[PET-OMat-S (machine-learned potential)] Cd4S3Se [Pc]: energy relative to the Pmn21 ordering = 1.159 meV/atom
[HSE] Ag2CdGeSe3Te [No. 8]: calculated min. direct gap = 0.755 eV
[HSE] wolframite-type ScTaO4: calculated min. direct gap = 5.753 eV
[B3LYP] Lu2Si2O7 [No. 227], fixed Sc2Si2O7 cell: calculated energy gap = 7.43 eV; vs experiment: unstrained Lu2Si2O7 (C2/m): optical gap = 7.15 eV (10 K, exciton peak in synchrotron VUV luminescence excitation)
[r²SCAN] Sr8SnPbO12 [No. 148], uniaxial [11-20] strain of +1%: c-axis length = 12.10 angstrom, mass density = 5.780 g/cm^3, mean nearest-neighbour distance = 2.292 angstrom, shortest center-to-vertex distance in the Sr coordination polyhedron = 2.481 angstrom, maximum distance from Sr to its first-shell neighbors = 2.968 angstrom, mean transverse strain ε_trans = -0.276 %
[r²SCAN+D3(BJ)-ATM] CH2Br2 [C2/c]: atomic volume = 18.3 Å³ per atom
[rigid-ion Morse (force field)] Mg3ZnO4 [No. 47], under biaxial strain of -1% in the (100) plane: atomic volume = 9.3 Å³ per atom
[r²SCAN+SOC] FeCo3N [Pm-3m]: electronic density of states near the Fermi level (within about 0.2 eV) = 0.595 states/eV per atom, max. atomic spin moment m_s = 3.229 μB, largest single-atom μ_orb (magnitude) = 0.064 μB